With r2SCAN meta-GGA, we obtain for Mn5Ge in P-1 a magnetic moment of 0.0 μB per atom.
Calculations on wolframite-type manganese molybdate in P2/c with r2SCAN+U+rVV10, without spin-orbit coupling, over all directions yield an electron effective mass of 2.85 electron masses.
Calculations on CaV4O9 in P4/n with r2SCAN meta-GGA yield a shear modulus of 46 GPa and a Young's modulus of 112 GPa.
Calculations on B3 magnesium oxide with r2SCAN meta-GGA yield a volume of 12 Å³ per atom. In experiments on MgO (Fm-3m), the volume is 9.35 Å³/atom (300 K, diffraction).